First-principles data

With GGA-PBEsol, we obtain for tetragonal Li2TaNbFe2Sn2 (P-4m2, No. 115) ((1,1) superlattice) a cell volume per atom of 14.1 Å³ per atom. With GGA-PBEsol, we obtain for orthorhombic Nb5Mn (Cmmm, No. 65) a cell volume per atom of 16.2 Å³ per atom. Calculations on tetragonal FeRuSi4 (P4/mmm, No. 123) ((1,1) superlattice) with LDA yield a cell volume per atom of 13.1 Å³ per atom. Calculations on monoclinic AuSF (C2/m, No. 12) with r²SCAN+D3(BJ)-ATM yield a cell volume per atom of 18.3 Å³ per atom. With HSE06, we obtain for cubic LaAlO3 (Pm-3m, No. 221) a cell volume per atom of 10.8 Å³ per atom. As measured, it has a volume of 11.08 Å³/atom (diffraction). Calculations on anti-CdI2-type Ti2O with GGA-PBEsol yield a cell volume per atom of 11.9 Å³ per atom. Calculations on tetragonal V2FeRu (P4/mmm, No. 123) ((1,1) superlattice) with LDA yield a cell volume per atom of 12.1 Å³ per atom. Calculations on Ti6AlSn (P-6m2) (1 + 1 superlattice) with r²SCAN yield a cell volume per atom of 17.2 Å³ per atom. With SOGGA, we obtain for tetragonal TiMnCo4Sn2 (P4/mmm, No. 123) ((1,1) superlattice) a cell volume per atom of 13.1 Å³ per atom. With EAM (force field), we obtain for orthorhombic TaCoCu2 (Pmmn, No. 59) a cell volume per atom of 12.6 Å³ per atom. With vdW-DF3-opt1, we obtain for ST12 Si a cell volume per atom of 18.2 Å³ per atom. Experiment gives Si (Fd-3m) a volume of 20.02 Å³/atom (diffraction). Calculations on LaFeAl3 (Pm-3m) with GGA-PBEsol yield a cell volume per atom of 18.7 Å³ per atom. With r²SCAN, we obtain for tetragonal In4PN2Sb (I-4, No. 82) a cell volume per atom of 21.8 Å³ per atom. With MACE-MPA-0 (machine-learned potential), we obtain for rhombohedral Zr3Ta3Al2 (R32, No. 155) a cell volume per atom of 18.9 Å³ per atom. Calculations on orthorhombic ZrScCu2Si2 (Pmn2_1, No. 31) ((2,2) superlattice) with GGA-PBEsol yield a cell volume per atom of 15.2 Å³ per atom. With LDA, we obtain for tetragonal MgNbFeCo (P4/mmm, No. 123) ((2,2) superlattice) a cell volume per atom of 12.8 Å³ per atom. With GGA-PBEsol, we obtain for orthorhombic WO2 (Pnma, No. 62) a cell volume per atom of 11.9 Å³ per atom. Experimentally, WO2 (P21/c) has a volume of 11.09 Å³/atom (diffraction). Calculations on monoclinic MgZnSbN3 (Cm, No. 8) ((1,1) superlattice) with GGA-PBEsol yield a cell volume per atom of 13.2 Å³ per atom. Calculations on Sc2InS (P63/mmc) with GGA-PBEsol yield a cell volume per atom of 20.3 Å³ per atom. Calculations on orthorhombic AgCuCoSn (Pmmm, No. 47) with HSE06 yield a cell volume per atom of 14.9 Å³ per atom. With r²SCAN, we obtain for orthorhombic ZrRu2SiGe (Pmmn, No. 59) ((2,2) superlattice) a cell volume per atom of 16.1 Å³ per atom. Calculations on trigonal Na2Cu2BrClI2 (P3m1, No. 156) ((2,2) superlattice) with GGA-PBEsol yield a cell volume per atom of 29.1 Å³ per atom. Calculations on orthorhombic CrFeIrPt (Pmm2, No. 25) ((2,2) superlattice) with MACE-MPA-0 (machine-learned potential) (remark: not the ground state) yield a cell volume per atom of 13.6 Å³ per atom. With PET-OMat-S (machine-learned potential), we obtain for tetragonal LiIn2AsS2 (I-4m2, No. 119) a cell volume per atom of 25.4 Å³ per atom. Calculations on orthorhombic Sr2AlInBi4 (Pmma, No. 51) ((2,2) superlattice) with r²SCAN yield a cell volume per atom of 30.6 Å³ per atom. Calculations on CoNi3S4 (P-43m) with rVV10 yield a cell volume per atom of 16.8 Å³ per atom. Calculations on monoclinic ScGaNb2O8 (P2, No. 3) ((1,1) superlattice) with GGA-PBEsol yield a cell volume per atom of 11.1 Å³ per atom. Calculations on orthorhombic SrCuO2 with r²SCAN yield a cell volume per atom of 14.2 Å³ per atom. With HSE06, we obtain for tetragonal Hf4ZnSn (P4/mmm, No. 123) ((1,1) superlattice) a cell volume per atom of 21.2 Å³ per atom. With r²SCAN, we obtain for orthorhombic ordered MoSi0.5Ge1.5 (Amm2, No. 38) a cell volume per atom of 14.6 Å³ per atom. With rMS-RPBEl, we obtain for tetragonal HfTiRhAu3 (P4mm, No. 99) ((2,2) superlattice) a cell volume per atom of 16.9 Å³ per atom. Calculations on hexagonal TiAlB4 (P6/mmm, No. 191) ((2,2) superlattice) with PET-MAD-S 1.6 (machine-learned potential) yield a cell volume per atom of 8.4 Å³ per atom.